| Crystal | Symmetry | Case | measured | Theory | Remark | Result |
|---|---|---|---|---|---|---|
| Si2Ge2H | - | sheet, with Br for the outermost H | - | r2SCAN | - | electron affinity 4.96 eV |
| In4Al2As3Sb3 | P3m1 | neutral In vacancy (site 3 of 4), 36-atom cell | - | PBEsol | - | mean outward shift of the defect site's first shell of neighbours -0.528 Å; largest shift of a host atom 0.600 Å |
| (100)-oriented tetragonal CaMnFeAs2 surface | I-4m2 | 3.8 Å slab | - | LDA | - | work function 4.45 eV |
| trigonal Ge4SnC3 | P3m1 | neutral missing Ge atom (site 4 of 4), 32-atom supercell, referenced to the pure elements | - | PBE | doubtful | formation energy -0.17 eV |
| orthorhombic PtPdGeSi | Pmc21 | - | - | SevenNet-l3i5 (machine-learned potential) | - | shear modulus (Hill average) 30.99 GPa; Young's modulus (Hill average) 86.56 GPa |
| (110)-oriented tetragonal NbW2CrP2 surface | P4mm | 9.0 Å slab | - | PBEsol | doubtful: it includes the strain energy of another functional's geometry | surface energy 2.07 J/m2 |
| tetragonal PbBr2 | P42/mnm | - | PbBr2 (Pnma): volume 30.34 Å³/atom (diffraction) | PET-OMAD-S (machine-learned potential) | - | volume 37.5 Å³/atom |
| (110)-oriented thortveitite-type Lu2Si2O7 surface | - | 5.3 Å slab | bulk Lu2Si2O7 (C2/m): optical gap 7.15 eV (10 K, exciton peak in synchrotron VUV luminescence excitation) | revPBE | - | computed smallest direct gap 3.820 eV |
| rhombohedral GaScIn2O6 | R3 | - | - | PBEsol | - | density 6.254 g/cm³; mean distance to the nearest neighbour 2.032 Å; lattice constant a 5.335 Å; lattice constant c 14.23 Å; mean distance from In to its 6 nearest neighbours 2.194 Å; mean distance from Sc to its 6 nearest neighbours 2.119 Å |
| ferroelectric LiTaO3 | R3c | Zn substituting for Li, 1 in 8 | - | PBE | doubtful | net spin moment of the cell 0.228 μB; largest spin moment on one atom 0.054 μB |
| orthorhombic Sr2Ca2Al6O13 | Fmm2 | - | - | SevenNet-l3i5 (machine-learned potential) | - | volume 15.9 Å³/atom |
| orthorhombic PtNi2 | Immm | neutral missing Pt atom, supercell size: 27 atoms | - | r2SCAN+rVV10 | - | density of states within about 0.4 eV of the Fermi level 0.959 states/eV per atom; spin polarisation near the Fermi level -67.30 %; net spin moment of the cell 17.55 μB; largest spin moment on one atom 0.942 μB |
| orthorhombic Sc3BiO4Se2 | Amm2 | - | - | LDA | doubtful: it includes the strain energy of another functional's geometry | formation energy -2.62 eV/atom |
| hexagonal CaCuP | P63/mmc | - | - | r2SCAN+D3(BJ) | doubtful: the average over energy may be far from the value at the Fermi level itself, and can even change the other way | density of states within about 0.4 eV of the Fermi level 0.163 states/eV per atom |
| (010)-oriented monoclinic Ca4PAsI2 surface | C2/m | 10.9 Å slab | - | LDA | - | electron affinity 2.38 eV |
| Ba3SrMn4O12 | P-3m1 | - | - | PBE | not the ground state; doubtful: the cell and its end members may not have kept one structure | energy of mixing from SrMnO3 and BaMnO3 in the P63/mmc structure 12.89 meV/atom |